First-principles data

HgNiO2 in R-3m was studied in GGA-PBEsol, where its cell volume per atom equals 12.3 A^3/atom.

Mn3Co3Pt2 in P4mm (+1% isotropic strain within the (001) plane) was studied in GGA-PBE (remark: not the ground state), where its cell volume per atom equals 13.4 A^3/atom.

Within PET-OMAD-S (machine-learned potential), Ga3PAsSb in P3m1 is found to have a cell volume per atom of 23.6 A^3/atom.

InGa2N3 in R3 was studied in GGA-PBE, where its cell volume per atom equals 13.1 A^3/atom.

Within PET-OMat-S (machine-learned potential), W2MoO9 in Cmmm (+0.75% uniaxial deformation along [010]) is found to have a cell volume per atom of 15.6 A^3/atom.

Within GGA-PBEsol, CdSnO3 in R32 is found to have a cell volume per atom of 13.0 A^3/atom.

Measurements on Ti (Im-3m) find a volume of 17.68 Å³/atom (298 K, diffraction). Within DFT-LDA, bcc Ti is found to have a cell volume per atom of 15.8 A^3/atom.

Within DFT-LDA, HfTiO4 in I4_1/amd is found to have a cell volume per atom of 9.6 A^3/atom.

Experiment gives SrZrO3 (Pnma) a volume of 13.79 Å³/atom (diffraction). Within GGA-PBE, SrZrO3 in Imma is found to have a cell volume per atom of 14.2 A^3/atom.

Within GGA-PBEsol, TlGaAs2 in P4/mmm is found to have a cell volume per atom of 22.0 A^3/atom.

Within RPBE, TiTaCo6 in P4/mmm is found to have a cell volume per atom of 12.0 A^3/atom.

Within GGA-PBEsol, CoAg3 in Pmm2 is found to have a cell volume per atom of 15.3 A^3/atom.

When CuI (F-43m) at ambient pressure is measured, the volume is 29.08 Å³/atom (diffraction). zinc-blende CuI (at p = 2 GPa) was studied in GGA-PBE, where its cell volume per atom equals 26.8 A^3/atom.

Co2NiSi6 in Cmmm was studied in GGA-PBEsol, where its cell volume per atom equals 12.7 A^3/atom.

Within PET-MAD-S 1.6+D3(BJ) (machine-learned potential), Al2B4N5Sb in Amm2 is found to have a cell volume per atom of 13.3 A^3/atom.

WMoS3Te in P3m1 (+3% isotropic strain within the (0001) plane) was studied in PET-OMAD-S+D3(BJ) (machine-learned potential), where its cell volume per atom equals 18.6 A^3/atom.

Within MACE-MPA-0 (machine-learned potential), RuNiAl2 in Fm-3m is found to have a cell volume per atom of 12.8 A^3/atom.

Within r²SCAN, Mn3PtO in P-4m2 is found to have a cell volume per atom of 13.5 A^3/atom.

Within SevenNet-l3i5 (machine-learned potential), HfZr3O8 in P-42m is found to have a cell volume per atom of 11.6 A^3/atom.

Within PET-OMat-S (machine-learned potential), Sr2ZrPbS6 in P-3m1 (at p = 4.5 GPa) is found to have a cell volume per atom of 23.2 A^3/atom.

ZnMn2Se4 in Fd-3m was studied in GGA-PBE, where its cell volume per atom equals 21.7 A^3/atom.

Within GGA-PBEsol, Ta3Nb2C5 in Cm is found to have a cell volume per atom of 11.3 A^3/atom.

CuSnO2 in P4mm was studied in PBE+D3(BJ) (remark: doubtful), where its cell volume per atom equals 15.6 A^3/atom.

InGa2Al3P6 in Pm was studied in PET-OMat-S (machine-learned potential), where its cell volume per atom equals 21.7 A^3/atom.